First-principles data

Formula; Space group; System; Theory; Result; lab value
ordered W₀.₅Mo₀.₅SSe; No. 187; -; rev-vdW-DF2; "elastic stiffness constant C33 55.70 GPa; elastic stiffness constant C44 16.58 GPa"; -
ordered Sc₀.₅In₀.₅N; No. 123; -; DFT (r2SCAN); "elastic stiffness constant C33 315.9 GPa; elastic stiffness constant C44 141.9 GPa"; -
ordered Mg₀.₅Zn₀.₅O; No. 160; -; DFT-PBEsol; "elastic stiffness constant C33 223.6 GPa; elastic stiffness constant C44 36.23 GPa"; -
ordered AgAl₀.₅Ga₀.₅Te₂; No. 82; -; DFT-PBE; "elastic stiffness constant C33 53.72 GPa; elastic stiffness constant C44 22.53 GPa"; -
ClFK₂; No. 123; -; DFT-PBE; "elastic stiffness constant C33 43.81 GPa; elastic stiffness constant C44 8.32 GPa; ν_H 0.260; aggregate compressional wave velocity V_P 4.175 km/s; v_t (polycrystal) 2.379 km/s; Θ_D (elastic) 261.6 K"; -
ordered Cd₀.₅Zn₀.₅S; No. 156; -; DFT-PBEsol; "elastic stiffness constant C33 127.1 GPa; elastic stiffness constant C44 19.83 GPa"; -
yttrium scandium indium nitride (YScInN₃); No. 156; -; DFT-PBEsol; "elastic stiffness constant C33 343.3 GPa; elastic stiffness constant C44 89.13 GPa; ν_H 0.260; aggregate compressional wave velocity V_P 7.171 km/s; v_t (polycrystal) 4.084 km/s; Θ_D (elastic) 579.8 K"; -
C₃GeSi₂; No. 119; -; DFT-PBEsol; "elastic stiffness constant C33 361.4 GPa; elastic stiffness constant C44 222.8 GPa"; -
rutile O₂W; -; -; DFT-PBEsol; "elastic stiffness constant C33 543.9 GPa; elastic stiffness constant C44 156.0 GPa; ν_H 0.284"; -
Ga3PAs2; I-4m2; -; DFT-PBE; "elastic stiffness constant C33 107.0 GPa; elastic stiffness constant C44 54.96 GPa; ν_H 0.226; Vickers hardness predicted by an empirical model 6.636 GPa; aggregate compressional wave velocity V_P 5.115 km/s; v_t (polycrystal) 3.042 km/s"; -
platinum selenide (PtSe₂); No. 164; lattice parameters set to PtS₂ values; PBE+D3(BJ); "elastic stiffness constant C33 153.7 GPa; elastic stiffness constant C44 98.99 GPa; ν_H 0.314"; PtSe2 (layered, P-3m1): C33 31.8 GPa (film, low-frequency Raman and coherent phonon spectroscopy)
cadmium mercury telluride (Cd₂HgTe₃); No. 156; -; DFT (r2SCAN); "elastic stiffness constant C33 66.53 GPa; elastic stiffness constant C44 12.11 GPa; ν_H 0.344; aggregate compressional wave velocity V_P 3.053 km/s; v_t (polycrystal) 1.488 km/s; Θ_D (elastic) 151.6 K"; -